DFT results

CHGNet 0.3.0 (machine-learned potential) predicts that sodium nitrite (NaNO<sub>2</sub>) (space group Imm2, #44) (-0.8% uniaxial strain along [010]) (remark: doubtful: it relaxed to a cell whose proportions differ from the given one's by over 8%; without LO-TO splitting) has a top zone-centre optical mode of 1282 cm⁻¹. In the lab, unstrained NaNO2 (Imm2) shows a highest zone-centre phonon of 1327 cm⁻¹ (powder, Raman). PET-OMat-S (machine-learned potential) gives Mg<sub>8</sub>SSe<sub>4</sub>Te<sub>3</sub> (space group P3m1, #156) a formation energy per atom of -1.1 eV per atom. HSE06@PBE predicts that Hf<sub>2</sub>S<sub>3</sub>O (space group P2<sub>1</sub>, #4) (-2.4% biaxial strain in the (001) plane) has a calculated direct gap E<sub>g</sub>,dir of 2.580 eV. PBEsol predicts that CaMg<sub>2</sub>Sb<sub>2</sub> (space group P-3m1, #164) (on the lattice of CaMg2Bi2) has a calculated band gap E<sub>g</sub> of 0.7 eV. PBEsol predicts that rutile SnO2 (space group P42/mnm) (remark: doubtful) has a relative permittivity ε<sub>r</sub> (electronic contribution, averaged over directions) of 4.637 and a long-wavelength index of refraction (isotropic average) of 2.153. In experiments on SnO2 (P42/mnm), the electronic permittivity is 3.9 (rutile) and the refractive index is 1.997 (tetragonal, 293 K). Tersoff (force field) gives zinc oxide (ZnO) (-2% uniaxial strain along [1-100]) an energy difference ΔE with respect to the unstrained lattice of 1.274 meV/atom and an axial stress under uniaxial loading (tensile positive) of -0.645 GPa. WC predicts that LaCeH<sub>6</sub> (space group R-3m, #166) (remark: doubtful: it includes the strain energy of another functional's geometry) has a formation energy per atom of -0.6 eV per atom. PBEsol predicts that ordered Sn<sub>0.5</sub>Si<sub>0.5</sub>O<sub>2</sub> (space group Cmmm, #65) (-3% biaxial strain in the (100) plane) has an energy difference ΔE with respect to the unstrained lattice of 32.94 meV/atom and an average in-plane stress (σ<sub>xx</sub> + σ<sub>yy</sub>)/2 (tensile > 0) of -18.34 GPa.